Computed values

cinnabar (mercury sulfide) in #154 by HSE06+D3(BJ) (remark: doubtful: it includes the strain energy of another functional's geometry) -> energy relative to the zinc blende structure -3.43 meV/atom
Ru2 Si1 Zr1 in #225 by LAK -> volume 15 Å³ per atom
In3GaN4 in P-43m by rSCAN -> volume 14 Å³ per atom
Cd6 Hf1 O8 in #225 by r2SCAN meta-GGA (remark: without LO-TO splitting) -> top optical phonon 599 cm⁻¹
Mn1 O6 Pd2 Pt1 in #65, under biaxial strain of +1.5% in the (001) plane, other dimensions fixed by r2SCAN meta-GGA -> net moment 0.5 μB per atom
Be2 Mg2 S1 Te3 in #115 by PBEsol+D3 -> volume 24 Å³ per atom
GaPOS3 in P1, -1.2% uniaxial strain along [001] by HSE06 hybrid DFT -> theoretical smallest direct gap 4.246 eV
Rb4Au4SeS3 in Imm2 by r2SCAN meta-GGA -> density 5.840 g/cm³, mean distance to the nearest neighbour 2.689 Å, lattice constant a 6.693 Å, lattice constant b 13.51 Å, lattice constant c 8.204 Å, mean distance from Se to its 2 nearest neighbours 2.436 Å
Ba1 Br6 K2 Mn1 in #164 by r2SCAN meta-GGA -> energy of formation -2.0 eV per atom
CaTiPd2 in P4/mmm by MS-PBEl (remark: doubtful: it includes the strain energy of another functional's geometry) -> energy of formation -0.6 eV per atom
F6 Sn1 Sr1 in #149, under +3.6% shear between [11-20] and [1-100] by HSE06 hybrid DFT -> theoretical band gap 8.0 eV
CaCdSn3O8 in Cm by GGA-PBEsol -> elastic Debye temperature 367.8 K
Th3P4-type zirconium(IV) nitride, under biaxial strain of +1% in the (110) plane by r2SCAN+D3(BJ) -> volume 11 Å³ per atom [measured: unstrained Zr3N4 (I-43d): volume 10.94 Å³/atom (diffraction)]
Bi2 Br1 Cl1 O2 in #99 by HSE06 hybrid DFT (remark: doubtful: it relaxed to a cell whose proportions differ from the given one's by over 8%) -> theoretical smallest direct gap 3.932 eV
Bi1 K2 Li4 Sb1 in #25 by r2SCAN meta-GGA (remark: without LO-TO splitting) -> top optical phonon 392 cm⁻¹
geikielite (magnesium titanate) by HSE06+BSE -> binding energy of the lowest direct exciton 0.957 eV, energy of the lowest bright exciton 4.446 eV, refractive index at 589 nm with excitons 2.217 [measured: refractive index 2.19 (geikielite (hexagonal), mean index)]
Al1 Cu4 Ge1 Sc1 Ti1 in #123 by GGA-PBEsol -> lowest optical phonon at the zone centre (negative if imaginary) 57.75 cm⁻¹
As1 Na1 Sr1 in #216, lattice fixed to that of NaSrP by r2SCAN meta-GGA -> mean distance to the nearest neighbour 3.046 Å, mean distance from the As site to its 8 nearest neighbours 3.046 Å
As3 Cu1 Pb2 in #9, under biaxial strain of -1.5% in the (010) plane by SG4 -> density of states within about 0.4 eV of the Fermi level 0.261 states/eV per atom
MgHg2Zn2Te5 in R3m by r2SCAN meta-GGA -> theoretical band gap 0.7 eV
Cu4 Mg2 Pt1 Rh1 in #139 by RPA@r2SCAN -> energy of formation -0.3 eV per atom
C1 Ir1 V2 in #160, under uniaxial strain of +1% in the [11-20] direction by HSE06 hybrid DFT -> theoretical band gap 0.0 eV
Li3AsO4 in I-42m by GGA-PBEsol -> volume 10 Å³ per atom
Au2 Cr1 Pd1 in #123 by HSE06 hybrid DFT -> net moment 1.1 μB per atom
w-boron nitride, under biaxial strain of +1% in the (11-20) plane by HSE06+BSE -> binding energy of the lowest direct exciton 0.525 eV, energy of the lowest bright exciton 9.340 eV, refractive index at 589 nm with excitons 2.200 [measured: unstrained BN (hBN, P63/mmc): exciton binding energy 149 meV (single crystal, optical absorption and cathodoluminescence); unstrained BN (phase not stated): refractive index 2.117 (at 589 nm, cation coordination 4, mean if anisotropic)]
Ca2 La1 Nb1 O6 in #12 by GGA-PBEsol -> energy of formation -3.1 eV per atom
4H-zinc sulfide, under uniaxial strain of +0.5% in the [0001] direction by HSE06 hybrid DFT -> volume 20 Å³ per atom [measured: unstrained ZnS (4-layer polytype, P63mc): volume 19.81 Å³/atom (diffraction)]
gallium (Ga) in #63 by rev-vdW-DF2 -> volume 19 Å³ per atom [measured: volume 18.68 Å³/atom (257 K, diffraction)]
Br2 Cd1 I2 Pb1 in #12, under +1.12% shear between [010] and [001] by G0W0+BSE -> binding energy of the lowest direct exciton 0.696 eV, refractive index at 589 nm with excitons 2.275
Ag1 Rh2 Y3 in #123, under biaxial strain of +1.5% in the (001) plane by GGA-PBEsol (remark: doubtful) -> density of states within about 0.2 eV of the Fermi level 0.719 states/eV per atom, energy relative to the unstrained cell 2.973 meV/atom
mercury(II) molybdate (HgMoO4) in #15, under uniaxial strain of +2.4% in the [100] direction by GGA-PBEsol -> lowest optical phonon at the zone centre (negative if imaginary) 61.52 cm⁻¹, mean electronic relative permittivity 5.702, long-wavelength refractive index (mean over directions) 2.388
1T-PdSe2 in P-3m1, at 4 GPa by r2SCAN+D3(BJ) (remark: without LO-TO splitting) -> top optical phonon 237 cm⁻¹ [measured: PdSe2 (orthorhombic puckered pentagonal layered, Pbca) at ambient pressure: highest zone-centre phonon 271.5 cm⁻¹ (300 K, Raman)]